Simulation summary

NiPd2Zn [I4/mmm, no. 139] was studied in DFT (r2SCAN), where its ΔH_f equals -0.3 eV/atom.
Within r²SCAN+rVV10, TlLuSe2 [P6_3/mmc, no. 194] is found to have a ΔH_f of -1.5 eV/atom.
Rb3Cu3Br5Cl3 [Pmmm, no. 47] (no spin) was studied in r²SCAN+rVV10, where its ΔH_f equals -1.2 eV/atom.
Within DFT (r2SCAN), Lu4Mn [P-3m1, no. 164] is found to have a ΔH_f of 0.1 eV/atom.
LaPdTe [P4/nmm] was studied in DFT (PBE), where its ΔH_f equals -1.0 eV/atom.
BaGdAuSe3 [Cmcm, no. 63] was studied in DFT (r2SCAN), where its ΔH_f equals -1.7 eV/atom.
Sr3SnSe4 [R3m, no. 160] was studied in r²SCAN+rVV10, where its ΔH_f equals -1.9 eV/atom.
Within r²SCAN+rVV10, Au5Hg2P6 [C2/m, no. 12] is found to have a ΔH_f of -0.1 eV/atom.
Ca2RhNbO6 [P21/c] was studied in DFT (r2SCAN), where its ΔH_f equals -2.6 eV/atom.
Experimentally, IrSi (Pnma) has a formation enthalpy of -129 kJ/mol. MnP-type IrSi was studied in DFT (PBE), where its ΔH_f equals -0.7 eV/atom.
Within DFT (PBE), Ti4Mo2Al3 [P-31m, no. 162] is found to have a ΔH_f of -0.3 eV/atom.
Within DFT (PBE), KCuMnS2 [Imma, no. 74] is found to have a ΔH_f of -0.8 eV/atom.
Sr2LaCu6 [P6/mmm, no. 191] was studied in DFT (r2SCAN), where its ΔH_f equals -0.1 eV/atom.
Pt2MnAl [I4/mmm] was studied in DFT (r2SCAN), where its ΔH_f equals -0.9 eV/atom.
BeBC [P-3m1, no. 164] was studied in DFT (r2SCAN), where its ΔH_f equals 0.1 eV/atom.
Within DFT (PBEsol), LuBi(BO3)2 [P-1, no. 2] is found to have a ΔH_f of -2.5 eV/atom.